DFT results

dimorphite (As4S3) [Pnma]; LAK; lattice constant a 9.378 Å; cell length b 8.367 Å; lattice parameter c 10.551 Å; vs expt.: a = 11.21, b = 9.9, c = 6.58 Å (diffraction, on the paper's own axes)
GdPd [Cmcm]; vdW-DF3-opt2; lattice constant a 3.746 Å; cell length b 10.641 Å; lattice parameter c 4.527 Å; vs expt.: a = 3.736, b = 10.55, c = 4.548 Å (diffraction, on the paper's own axes)